Calculated properties

ZrHfAsP(11-20) slab (P-6m2), 5.5 Å thick layer; PET-OMat-S (machine-learned potential); surface energy 1.58 J/m²
CaO3(100) slab (Aea2), 11.3 Å thick layer; PBEsol; ionization energy 4.61 eV
GeBi2S2Te2 (R3m); r2SCAN; calculated widest gap near the Fermi level 0.989 eV; calculated gap between filled and empty levels 0.989 eV
SrBa7S8 (P-6m2); HSE06; volume 31.7 Å³ per atom
AlCu2LaMg(100) slab (I-4m2), 4.1 Å thick layer; HSE06; work function 2.96 eV
Au3K2CsSb2 (R-3m), neutral cesium-on-potassium antisite (Cs_K), 32-atom simulation cell; r2SCAN; mean outward shift of the defect site's first shell of neighbours 0.061 Å; largest shift of a host atom 0.138 Å
OsSbS (P21/c); HSE06; calculated band gap 1.99 eV; vs experiment: band gap = 1.2 eV (powder, 300 K, handbook value)
ZnMg3C4N8 (C2); PBEsol; volume 13.6 Å³ per atom
Co4AuNa3O8 (Imm2); DSH; calculated band gap 3.08 eV
La6AgAu3 (Amm2); r2SCAN; formation energy -0.55 eV per atom
TlCdSbBr6 (P312), (11-20) surface, 10.7 Å film; r²SCAN+rVV10; surface energy 0.22 J/m²
V4FeGe3 (I4/mcm); PBEsol; lowest optical phonon at the zone centre (negative if imaginary) 91.51 cm⁻¹
CuZrP2 (P4/nmm), (100) surface, 8.9 Å film; r2SCAN; work function 4.61 eV
NiCoIr6 (C2/m), neutral cobalt-on-iridium antisite (Co_Ir) (next to 1 Co, 8 Ir and 3 Ni), 32-atom simulation cell; r2SCAN; density of states within about 0.4 eV of the Fermi level 0.953 states/eV per atom; spin polarisation near the Fermi level -15.79 %; net spin moment of the cell 16 μB; largest spin moment on one atom 1.936 μB
Sn4Cu2Sr3(110) slab (C2/m), 8.5 Å thick layer; BEEF-vdW (remark: doubtful: it includes the strain energy of another functional's geometry); surface energy 0.66 J/m²
Sc5As4S (Immm); MACE-MPA-0 (machine-learned potential); bulk modulus 85 GPa
ZrFeZn4 (F-43m), Cr substituting for Fe, 1 in 4; optPBE-vdW; net spin moment of the cell 2.08 μB; largest spin moment on one atom 1.529 μB
Pt4SSe6Te (Cm); r²SCAN+rVV10; lattice constant a 21.94 Å; lattice constant b 3.751 Å; lattice constant c 6.491 Å
marcasite iron disulfide(100) slab (Pnnm), 8.8 Å thick layer; PBEsol; work function 4.76 eV
CrP4 (C2/c); HSE06; volume 14.5 Å³ per atom
ZnNi8Co2 (C2/m); r2SCAN; lowest optical phonon at the zone centre (negative if imaginary) 147.5 cm⁻¹
ZnCd2Mg2Te5 (I-4m2); MACE-MPA-0 (machine-learned potential); elastic constant C44 18.46 GPa; Poisson's ratio (Hill average) 0.335
V2IrTe6 (C2/m), (100) surface, 9.6 Å film; LDA; magnetic moment 0.35 μB per atom
AuCsS (Cmcm), arsenic on the sulfur site (As_S), 1/8 substitution; HSEsol; calculated gap between filled and empty levels 1.239 eV; net spin moment of the cell 1 μB; largest spin moment on one atom 0.315 μB